We ran r2SCAN+rVV10 on NiSe (P-3m1) and found that its unit cell dimension a is 3.726 Å and its unit-cell edge length c is 6.134 Å.

We ran PBEsol on monoclinic C4N2H12Br (#14) and found that its isotropic shear modulus μ (Hill approximation) is 5.01 GPa, its E_Hill is 12.82 GPa, its isotropic Poisson ratio (VRH) is 0.279, its longitudinal wave velocity of the polycrystalline aggregate is 3.179 km s⁻¹, its shear sound speed (polycrystalline) is 1.761 km s⁻¹ and its Debye characteristic temperature from elastic data is 279.9 K.

We ran evGW0@r2SCAN on substitutional hafnium on the titanium site (Hf_Ti) (site 1 of 3) in orthorhombic Ti5Pt5Ge2Si3 (#44) (with 20% hafnium) and found that its computed largest gap near E_F is 1.555 eV and its computed HOMO-LUMO gap is 1.555 eV.

When substitutional sodium on the potassium site (Na_K) in rock salt KBr (#225) (on 1 of 16 sublattice sites) is calculated with OFR2, the computed largest gap near E_F is 4.667 eV and the computed HOMO-LUMO gap is 4.667 eV. When undoped KBr (Fm-3m) is measured, the band gap is 7.4 eV.

When tetragonal Sr6MgAg(100) (#139) (8.6 Å thick film) is calculated with PBEsol, the surface energy is 0.43 J/m².

We ran PBEsol on YInGa4N6 (Cm) and found that its bulk modulus B is 164 GPa.

We ran r2SCAN on the (001) surface of ScAgTe2 (P-421m) (9.1 Å film) and found that its ionization potential is 5.54 eV.

When monoclinic Ba2NbN3 (#15) is calculated with PBEsol, the computed largest gap near E_F is 1.945 eV and the computed HOMO-LUMO gap is 1.945 eV.

We ran HSE06 on orthorhombic CoPt3Cu2(110) (#25) (8.7 Å thick film) and found that its computed energy band gap is 0.00 eV.

We ran PBEsol on monoclinic PtNi7Ge5Si3 (#6) and found that its electronic DOS in a window of about ±0.4 eV centered on the Fermi energy is 0.298 states/eV per atom.

When orthorhombic Na2PdSe2(100) (#36) (7.4 Å thick film) is calculated with SCAN+rVV10 (remark: doubtful: it includes the strain energy of another functional's geometry), the surface energy is 1.02 J/m².

We ran r2SCAN on tetragonal Ru4CoAl5(110) (#123) (6.3 Å thick film) and found that its E_vac − E_F is 4.79 eV.

When rhombohedral Li3CuCl4(11-20) (#160) (3.8 Å thick film) is calculated with r2SCAN, the computed energy band gap is 3.91 eV.

We ran r2SCAN on monoclinic InAl5Sb6 (#6) and found that its unit cell dimension a is 7.643 Å, its b-axis length is 4.417 Å, its unit-cell edge length c is 10.81 Å, its D_calc is 4.461 g/cm^3, its mean nearest-neighbor separation is 2.683 Å and its lattice angle β of the conventional cell is 90.01 °.

We ran PBEsol on orthorhombic SrPd2Al(010) (#59) (10.3 Å thick film) and found that its computed energy band gap is 0.00 eV.

When Mn substituting for Ti in Ti2MoBi (P4/mmm) (1 in 16) is calculated with PBEsol, the unit cell dimension a is 3.428 Å, the unit-cell edge length c is 5.982 Å, the average distance from the impurity site to the 14 nearest atoms is 3.030 Å and the change in average atomic volume is -0.303 %.

We ran HSE06 on Zn substituting for Hg (site 3 of 3) in Hg3SSe2 (Cc) (1 in 18) and found that its computed HOMO-LUMO gap is 0.108 eV.

We ran r2SCAN on hexagonal Mg2PtSn (#194) and found that its electronic DOS in a window of about ±0.2 eV centered on the Fermi energy is 0.186 states/eV per atom.

We ran LDA on neutral interstitial helium (He_i) in trigonal Cs2LiMnH6 (#147) (30-atom simulation cell) and found that its net spin magnetic moment per cell is 6 Bohr magnetons and its largest on-site spin moment is 1.998 Bohr magnetons.

When zircon (ZrSiO4) is calculated with DD-RSH-CAM, the computed largest gap near E_F is 8.180 eV and the computed HOMO-LUMO gap is 8.180 eV. When ZrSiO4 (I41/amd) is measured, the band gap is 6.5 eV (body-centred tetragonal, approximate).

When a neutral boron monovacancy (V_B) in a sheet of B2S2O9 (52-atom simulation cell) is calculated with r2SCAN, the net spin magnetic moment per cell is 3 Bohr magnetons and the largest on-site spin moment is 0.922 Bohr magnetons.

We ran PBEsol on rhombohedral BaSrTl2I6 (#146) and found that its computed largest gap near E_F is 3.313 eV and its computed HOMO-LUMO gap is 3.313 eV.

We ran PBEsol+DMFT on monoclinic FeCo4Ni3 (#6) and found that its maximum dynamically screened moment of a d shell in the paramagnetic state is 2.053 Bohr magnetons and its largest instantaneous d-shell moment m_inst is 2.496 Bohr magnetons.

We ran PBEsol on substitutional scandium on the barium site (Sc_Ba) in cubic Ba2InTaO6 (#225) (on 1 of 8 sublattice sites) and found that its net spin magnetic moment per cell is 1 Bohr magnetons and its largest on-site spin moment is 0.313 Bohr magnetons.

When triclinic In2Ga4P3As3 (#1) is calculated with PBEsol, the atomic volume is 23.1 Å3/atom.

We ran PBEsol on gamma-CsPbI3 (Pnma) and found that its atomic volume is 43.8 Å3/atom. In the lab, CsPbI3 (Pnma) shows a volume of 47.46 Å³/atom (295 K, diffraction).

We ran HSE06 on tetragonal FePd3(100) (#139) (3.8 Å thick film) and found that its net magnetic moment μ is 1.14 Bohr magnetons per atom.

When tetragonal Nb4Mn5Al (#123) is calculated with MACE-MPA-0 (machine-learned potential), the lowest q = 0 optical phonon frequency ν_opt (minus sign if imaginary) is 63.92 1/cm.

When monoclinic Cd3Zn3Se5Te (#8) is calculated with HSE06, the computed largest gap near E_F is 1.669 eV and the computed HOMO-LUMO gap is 1.669 eV.

When monoclinic AlNbO4 is calculated with r2SCAN, the atomic volume is 11.7 Å3/atom.

When trigonal SrMgAg2Zn2 (#164) is calculated with r2SCAN, the electronic DOS in a window of about ±0.2 eV centered on the Fermi energy is 0.399 states/eV per atom.

We ran optPBE-vdW on tetragonal CdSn3Se4(110) (#123) (14.7 Å thick film) and found that its E_vac − E_F is 4.23 eV.